First-principles data

LaPt5 [P6/mmm], +1.5% biaxial strain in the (0001) plane | DFT-PBEsol | unit cell dimension a: 5.464 Å | lattice parameter c: 4.332 Å | crystal density: 16.52 g/cc | mean nearest-neighbour (NN) spacing: 2.759 Å | shortest center-to-vertex distance in the Pt coordination polyhedron: 2.679 Å | maximum first-shell Pt–neighbour separation r_max: 2.732 Å; vs expt.: unstrained LaPt5 (P6/mmm): a = 5.393, c = 4.388 Å
PbSnSTe [Pmmn] | DFT-r2SCAN | minimum optical phonon frequency ω_min at the Γ point (imaginary modes negative): -59.70 cm-1
B4 MgS | r²SCAN+D3(BJ)-ATM | static k value: 6.2; vs expt.: MgS (rock salt, Fm-3m): static permittivity = 11
Ta2O5 [Cmmm], +3% uniaxial strain along [100] | DFT-PBE | hole conductivity effective mass (directional harmonic mean): 2.323 m_e | E_strain: 9.471 meV atom⁻¹ | axial stress under uniaxial loading (tensile positive): 7.352 GPa
RbAlF4 [P4/mmm] | PW91 (remark: doubtful: it includes the strain energy of another functional's geometry) | ΔE (vs. P4/mbm phase): -0.16 meV atom⁻¹
Ti4Mo2CN [P-3m1] | DFT-r2SCAN | calculated bandgap energy: 0.00 eV
Mg2Zn5O7 [Cm], -2.4% biaxial strain in the (001) plane | rigid-ion Morse (force field) | atomic volume: 11.5 Å3/atom
zinc-blende GaN [F-43m] | DFT-HSE06 | calculated lowest direct band-gap energy E_dir: 2.587 eV; vs expt.: band gap = 3.3 eV (zincblende, 0 K)
monoclinic HfO2 [P21/c] | DFT-PBE | E_form: -3.57 eV atom⁻¹; vs expt.: formation enthalpy = -1145 kJ/mol (298 K, Barin thermochemical tables)
cubic SrVO3 [Pm-3m], -0.5% biaxial strain in the (111) plane | DFT-PBEsol | net magnetization: 0.00 μB/atom
TaNbN2 [Pmm2], Pmm2 order with 33% unlike pairs | PET-MAD-S 1.6 (machine-learned potential) | atomic volume: 10.8 Å3/atom
ilmenite ZnSnO3 | PBE+U | calculated bandgap energy: 1.90 eV; vs expt.: optical gap = 3.7 eV (at an unstated temperature, by optical absorption)